Calculated properties

[LAK] triclinic Cd4Si3GeN8 (P1), lattice fixed to that of Zn4Si3GeN8: hole effective mass (harmonic mean over directions) = 1.065 m₀
[PBE] Ti3Ru2Al3 (Pmm2), +0.8% uniaxial strain along [100]: D(E) averaged from about 0.2 eV below to about 0.2 eV above E_F = 0.820 states/eV per atom, spin polarisation of the electronic states near the Fermi level = -3.87 %, maximum local spin moment = 0.276 μ_B, energy relative to the unstrained structure = 0.347 meV per atom, uniaxial tensile stress (negative in compression) = 0.824 GPa
[PBEsol] Cd3PbS3Se (P3m1): hole effective mass (harmonic mean over directions) = 0.409 m₀
[r2SCAN] orthorhombic ZnMg3O4 (Cmmm) (remark: doubtful: it includes the strain energy of another functional's geometry): energy relative to the R-3m phase = -2.31 meV per atom
[LDA] hexagonal MoWS4 (P-6m2): calculated direct gap E_g,dir = 1.561 eV; vs experimental value: Mo0.5W0.5S2 (alloy, 2H, P63/mmc): smallest direct gap = 1.94 eV (80 K, reflectance spectroscopy)
[GW (G₀W₀@PBE)] Hf3ZrO8 (I-42m): calculated direct gap E_g,dir = 6.013 eV
[rev-vdW-DF2] cubic calcium tin oxide: calculated electronic band gap = 1.64 eV; vs experimental value: CaSnO3 (Pnma): band gap = 4.6 eV (powder, diffuse reflectance)
[PBEsol] hexagonal GaInY2O6 (P-6m2), uniaxial [1-100] strain of +2%, laterally clamped: CBM effective mass = 0.37 m₀